Computed values

Crystal & Symmetry & System & Method & Result & experiment \\
\hline
Cr$_2$MnMo$_3$V$_6$ & Cmmm & +2.4% uniaxial strain along [010] & r²SCAN & longest distance from Mn to its first shell of neighbours 2.571 Å; mean transverse strain -0.907 % & - \\
Hg$_4$STe$_4$Zn & Cm & - & MACE-MPA-0 (machine-learned potential) & formation energy -0.24 eV/atom & - \\
tetragonal AgGaS$_2$ & - & - & r²SCAN & static dielectric constant 9.0 & static permittivity 8.37 (chalcopyrite) \\
Mo$_2$NiRh & I4/mmm & - & PET-OMat-S (machine-learned potential) & bulk modulus 242 GPa & - \\
Li2LuYSe4 & P2/m & - & GGA-PBEsol & lowest optical phonon at the zone centre (negative if imaginary) 60.95 cm⁻¹; mean electronic relative permittivity 7.200; long-wavelength refractive index (mean over directions) 2.683 & - \\
Br$_4$ClILa$_2$ & Amm2 & at 4 GPa & r²SCAN & longest distance from Cl to its first shell of neighbours 2.851 Å; change in volume -15.24 % & - \\
HfTiMoNi & F-43m & - & MS1 & volume 15.6 Å³/atom & - \\
BaSrPdO2Se & I4/mmm & - & HSE & formation energy -1.83 eV/atom & - \\
1T-HfSe$_2$ & P$\bar{3}$m1 & -2.4% uniaxial strain along [11-20], other dimensions held & PBE0 & calculated band gap 1.66 eV & unstrained HfSe2 (P-3m1): band gap 1.1 eV \\
MgHgTe2 & Cm & - & SevenNet-0 (machine-learned potential) & formation energy -0.53 eV/atom & - \\
Al$_2$Cu & C2/c & - & OFR2 & density of states within about 0.2 eV of the Fermi level 0.335 states/eV per atom & - \\
wolframite-type MgMoO$_4$ & - & -3.6% biaxial strain in the (001) plane & r²SCAN & energy relative to the unstrained cell 24.45 meV/atom; mean in-plane stress, positive in tension -10.60 GPa & - \\